DFT results

trigonal Se [#152] by PET-OMat-S+D3(BJ) (machine-learned potential) -> cell volume per atom 25.3 Å³/atom [experimental value: volume 27.26 Å³/atom (diffraction)]
tetragonal ScMn4Al8 [#139] by MACE-MPA-0 (machine-learned potential) -> cell volume per atom 14.6 Å³/atom [experimental value: volume 14.99 Å³/atom (diffraction)]
orthorhombic CaSrTi2O6 [#38], -1% (001) biaxial strain by LDA -> cell volume per atom 11.2 Å³/atom
alpha-Si3N4 [#159], +1.6% (11-20) biaxial strain by PBE -> cell volume per atom 10.9 Å³/atom [experimental value: unstrained Si3N4 (P31c): volume 10.49 Å³/atom (diffraction)]
cubic WRu [#227] by PBEsol -> cell volume per atom 14.6 Å³/atom
MnZnSe2 [C2/m], -1% biaxial strain in the (001) plane by PET-OMat-S (machine-learned potential) -> cell volume per atom 19.6 Å³/atom
tetragonal Ta2O5 [#139] by PBE -> cell volume per atom 18.8 Å³/atom [experimental value: Ta2O5 (Pmmm): volume 12.73 Å³/atom (diffraction)]
NaGaS2 [P-6m2] by PBE+D3(BJ) -> cell volume per atom 24.1 Å³/atom
hexagonal Ta9Co2S6 [#189], -0.75% (0001) biaxial strain by SevenNet-0 (machine-learned potential) -> cell volume per atom 18.0 Å³/atom
monoclinic GeSi7 [#8] by SevenNet-l3i5 (machine-learned potential) -> cell volume per atom 20.8 Å³/atom
monoclinic MgHg3Te4 [#6] by PBEsol -> cell volume per atom 34.3 Å³/atom
B2 AgZn by r²SCAN -> cell volume per atom 15.5 Å³/atom [experimental value: volume 15.72 Å³/atom (diffraction)]
rhombohedral TlBPAs [#160], -1% (11-20) biaxial strain by PET-OMAD-S (machine-learned potential) -> cell volume per atom 19.5 Å³/atom
monoclinic MgSn2O3 [#11], uniaxial [010] strain of +2.4% by PBE+D3(BJ) -> cell volume per atom 17.1 Å³/atom
B2 AlPd [#221] by PBE -> cell volume per atom 14.5 Å³/atom
anatase (TiO2), at 9 GPa by rSCAN -> cell volume per atom 10.9 Å³/atom [experimental value: TiO2 (I41/amd) at ambient pressure: volume 11.35 Å³/atom (298 K, diffraction)]
tetragonal AgNbO3, -1% (001) biaxial strain by PBEsol -> cell volume per atom 11.7 Å³/atom [experimental value: unstrained AgNbO3 (Pbcm): volume 12.15 Å³/atom (292 K, diffraction)]
NbMo [Cmmm] by PW91 -> cell volume per atom 16.9 Å³/atom
tetragonal Ag2ZnSnS4 [#82] by PBEsol -> cell volume per atom 22.3 Å³/atom
orthorhombic SnCoO2 [#47] by SevenNet-l3i5 (machine-learned potential) (remark: doubtful) -> cell volume per atom 12.5 Å³/atom
hexagonal KGeAsBr2 [#187], at 1.5 GPa by PBEsol -> cell volume per atom 29.7 Å³/atom
MgSnN2 [P3m1], -2% biaxial strain in the (0001) plane by WC -> cell volume per atom 14.1 Å³/atom
orthorhombic SrZrO3 [#62], uniaxial [010] strain of -3% by r²SCAN -> cell volume per atom 13.7 Å³/atom [experimental value: unstrained SrZrO3 (Pnma): volume 13.79 Å³/atom (diffraction)]
trigonal SnSSe [#164] by PET-OMat-S+D3(BJ) (machine-learned potential) -> cell volume per atom 24.3 Å³/atom